{"compound": "ZrScAg3Hg3", "space_group": "Pm", "method": "MACE-MPA-0 (machine-learned potential)", "bulk modulus [GPa]": 69}
{"compound": "NbP", "space_group": "I4_1md", "system": "(110)-oriented surface, 5.9 Å thick", "method": "PBEsol", "E_surf [J/m2]": 2.49}
{"compound": "MnFePtGa", "space_group": "F-43m", "method": "PBE", "volume per atom [Å³/atom]": 13.4}
{"compound": "chalcopyrite-type ZnGeP2", "system": "(110)-oriented surface, 7.8 Å thick", "method": "PBE", "ionization potential (IP) [eV]": 5.34}
{"compound": "BiSbSe2Te", "system": "two-dimensional (2D) nanosheet", "method": "r²SCAN", "remark": "doubtful", "ionization potential (IP) [eV]": 5.31}
{"compound": "HfTaNb4N6", "space_group": "Pm", "system": "neutral Ta antisite on the Nb site (site 1 of 4), 24 atoms per supercell, pure elements as reference", "method": "r²SCAN+SOC", "remark": "doubtful: it includes the strain energy of another functional's geometry", "defect formation energy [eV]": 0.08}
{"compound": "Hf2ZrS6", "space_group": "P-3m1", "system": "As substitutional on S (site 1 of 3), sublattice concentration 1/24", "method": "PBE0", "remark": "doubtful: a missing or small moment may come from starting with too little spin, or none", "computed largest energy gap near the Fermi level [eV]": 0.981, "computed E_LUMO − E_HOMO [eV]": 0.000, "net μ_spin per cell [μ_B]": 0.000, "largest single-site spin moment (m_max) [μ_B]": 0.000}
{"compound": "SnSi2Ge3", "space_group": "P3m1", "system": "(11-20) surface, 8.1 Å film, hydrogen-capped", "method": "PBEsol", "electron affinity (EA) [eV]": 3.42}
{"compound": "SrCuOS", "space_group": "Pm", "system": "As substitutional on S (next to 1 Cu), sublattice concentration 1/8", "method": "LDA", "mean density of states in a window of roughly ±0.4 eV centred on EF [states/eV per atom]": 0.249}
{"compound": "AlB2-type TiB2", "space_group": "P6/mmm", "experiment": "volume 8.59 Å³/atom (diffraction)", "method": "PBEsol", "volume per atom [Å³/atom]": 8.4}
{"compound": "AuCu3-type ScIn3", "space_group": "Pm-3m", "method": "WC", "mean density of states in a window of roughly ±0.2 eV centred on EF [states/eV per atom]": 0.486}
{"compound": "Ti3Pd5", "space_group": "P4/mmm", "system": "(110)-oriented surface, 9.3 Å thick", "method": "r²SCAN", "computed energy gap [eV]": 0.00}
{"compound": "NbH", "space_group": "I4/mmm", "system": "(001) surface, 11.8 Å film", "method": "PBEsol", "vertical distance between the film's topmost and bottommost nuclei [angstrom]": 9.977, "minimum nearest-neighbour distance [angstrom]": 1.863}
{"compound": "SrPbNb2O6", "space_group": "Fm-3m", "system": "Sb substitutional on Pb, sublattice concentration 1/4", "method": "rSCAN", "remark": "doubtful: it includes the strain energy of another functional's geometry", "substitutional energy [eV]": 2.75}
{"compound": "In3Ga3P2As4", "space_group": "C222", "method": "MACE-MPA-0 (machine-learned potential)", "shear modulus (VRH average) [GPa]": 27.29, "VRH Young's modulus [GPa]": 71.19, "Hill-averaged Poisson ratio": 0.304, "empirical Vickers hardness estimate [GPa]": 4.121, "isotropic aggregate VP [km s⁻¹]": 4.436, "shear sound speed (polycrystalline) [km s⁻¹]": 2.353}
{"compound": "ordered Ga0.8Al0.2P0.2As0.8", "space_group": "Imm2", "method": "MACE-MPA-0 (machine-learned potential)", "shear modulus (VRH average) [GPa]": 37.11, "VRH Young's modulus [GPa]": 95.11, "Hill-averaged Poisson ratio": 0.282, "empirical Vickers hardness estimate [GPa]": 5.603, "isotropic aggregate VP [km s⁻¹]": 5.153, "shear sound speed (polycrystalline) [km s⁻¹]": 2.841}
{"compound": "SbI3", "system": "two-dimensional (2D) nanosheet", "method": "SCAN", "remark": "doubtful: it includes the strain energy of another functional's geometry", "ΔHf [eV atom⁻¹]": -0.53}
{"compound": "ordered Mg0.25Zn0.125Cd0.625O", "space_group": "Cm", "method": "r²SCAN", "ΔHf [eV atom⁻¹]": -1.67}
{"compound": "InGaAlAs3", "space_group": "Imm2", "system": "(100)-oriented surface, 10.3 Å thick", "method": "PBEsol+D3", "computed energy gap [eV]": 0.62}
{"compound": "TiGeO4", "space_group": "Cmmm", "method": "r²SCAN+rVV10", "remark": "doubtful: it includes the strain energy of another functional's geometry", "ΔHf [eV atom⁻¹]": -2.65}
{"compound": "Cu6HfFeSb4", "space_group": "I4mm", "method": "WC", "computed energy gap [eV]": 0.00}
{"compound": "PtS", "space_group": "P4_2/mmc", "system": "(101)-oriented surface, 15.1 Å thick", "experiment": "bulk PtS (P42/mmc): optical gap 0.8 eV (300 K, direct)", "method": "HSE06", "computed minimum direct band gap [eV]": 1.579}
{"compound": "Ge5Si7", "space_group": "P3m1", "system": "neutral Ge vacancy (site 4 of 5), cell size N_atoms = 36", "method": "LDA", "remark": "doubtful", "net μ_spin per cell [μ_B]": 0.000}
{"compound": "MoFe2B4", "space_group": "Immm", "system": "(001)-oriented surface, 6.3 Å thick", "method": "LDA", "vacuum work function [eV]": 4.75}
{"compound": "ordered ZnS0.8Te0.2", "space_group": "I-4m2", "method": "PBEsol", "remark": "doubtful", "average high-frequency dielectric constant": 6.827, "orientationally averaged refractive index in the long-wavelength limit": 2.613}
{"compound": "rutile VO2", "space_group": "P4_2/mnm", "system": "(100)-oriented surface, 4.5 Å thick", "method": "PBEsol", "avg. NN distance rNN [angstrom]": 1.791, "vertical distance between the film's topmost and bottommost nuclei [angstrom]": 4.150, "minimum nearest-neighbour distance [angstrom]": 1.787}
{"compound": "Os", "space_group": "P63/mmc", "system": "(10-10) surface, 11.8 Å film", "method": "PBEsol", "E_surf [J/m2]": 3.83}
{"compound": "ordered Sc0.5In0.5N", "space_group": "I4_1/amd", "system": "(001)-oriented surface, 6.8 Å thick", "method": "LDA", "ionization potential (IP) [eV]": 4.16}
{"compound": "C54-TiSi2", "system": "(001)-oriented surface, 4.3 Å thick", "method": "PBEsol", "E_surf [J/m2]": 2.06}
{"compound": "Mg3Zn3SSe5", "space_group": "Cm", "system": "(010)-oriented surface, 6.2 Å thick", "method": "PET-MAD-S 1.6 (machine-learned potential)", "E_surf [J/m2]": 0.51}
{"compound": "GaAl2Sb3", "space_group": "Imm2", "method": "PBE", "cell length a [angstrom]": 4.408, "b [angstrom]": 13.21, "c-axis length [angstrom]": 6.219, "ρ [g/cc]": 4.484, "avg. NN distance rNN [angstrom]": 2.694, "minimum nearest-neighbour distance [angstrom]": 2.692}
{"compound": "Al2B2PN3", "space_group": "Fmm2", "method": "PET-OMat-S (machine-learned potential)", "ΔHf [eV atom⁻¹]": -0.57}